{"compound": "wolframite-type magnesium wolframate", "space_group": "P2/c", "method": "TM", "volume [Å³ per atom]": 11.0, "measured": "volume 11.00 Å³/atom (diffraction)"}
{"compound": "tetragonal K₂AgOI", "space_group": "P4/mmm", "method": "SevenNet-l3i5 (machine-learned potential)", "lowest optical phonon at the zone centre (negative if imaginary) [cm⁻¹]": 39.69}